- ordered Hf₀.₅Ti₀.₅Ge (No. 51), zirconium substitutional on hafnium, with 12.5% zirconium: PBEsol density of states within about 0.4 eV of the Fermi energy 0.533 states/eV per atom
- ordered In₀.₂₅Ga₀.₇₅N (No. 186), neutral vacancy on the indium sublattice, supercell size: 32 atoms: HSE06@PBE (remark: doubtful) calculated largest eigenvalue gap in the neighborhood of the Fermi level 0.961 eV [lab value: In0.25Ga0.75N (alloy, wurtzite, P63mc): band gap = 2.71 eV (film, spectroscopic ellipsometry)]
- ordered W₀.₆Mo₀.₄ (No. 139), tantalum substitutional on molybdenum, 1 out of 10: r2SCAN (remark: doubtful) substitution energy -0.56 eV
- KMo2AgC2 (P-6m2), neutral Ag vacancy, 24-atom cell: PBE density of states within about 0.4 eV of the Fermi energy 0.624 states/eV per atom
- TaPbS₂ (No. 194): PBEsol (remark: doubtful: it includes the strain energy of another functional's geometry) heat of formation -0.99 eV/atom
- InSbTe3 (C2/m), sheet, 2 layers: r²SCAN+rVV10 electron work function 5.05 eV
- C11b TaNi₂, (001)-oriented surface, 11.7 Å thick: EAM (force field) surface energy per unit area 1.69 J/m²
- TiAl₂ (No. 65), (010)-oriented surface, 18.2 Å thick: LDA (VWN) (remark: doubtful: it includes the strain energy of another functional's geometry) surface energy per unit area 1.82 J/m²
- KH (No. 225): optB88-vdW average volume per atom 22.2 Å³ per atom [lab value: volume = 23.15 Å³/atom (diffraction)]
- PdTe2 (P-3m1), neutral O interstitial, 27-atom cell, Te-rich: MACE-MPA-0 (machine-learned potential) ΔE_f -0.33 eV
- K₂SbNbO₆ (No. 38), nitrogen substitutional on oxygen (next to 2 Nb), with 8.33% nitrogen: LDA net spin magnetic moment per cell 1.041 μB, largest atomic spin magnetic moment 0.716 μB
- TaWGe₂Si₂ (No. 12), (100)-oriented surface, 12.3 Å thick: r2SCAN electron work function 4.37 eV
- ordered Sn₀.₅Ge₀.₂₅Si₀.₂₅ (No. 156): PBEsol (remark: doubtful: it includes the strain energy of another functional's geometry) heat of formation 0.19 eV/atom
- ordered PtGe₀.₅Si₀.₅ (No. 11), bismuth substitutional on silicon, 1 out of 8: PBE (remark: doubtful: it includes the strain energy of another functional's geometry) substitution energy 2.26 eV
- W₄Ni₃ (No. 42), manganese substitutional on tungsten (site 4 of 4), with 25% manganese: r2SCAN density of states within about 0.4 eV of the Fermi energy 0.719 states/eV per atom, spin polarization near the Fermi level -2.12 %, net spin magnetic moment per cell 3.889 μB, largest atomic spin magnetic moment 3.490 μB
- SnPt2Se6 (P-3m1), neutral Sn vacancy, 36-atom cell, from the pure elements: r²SCAN+D3(BJ) ΔE_f 4.37 eV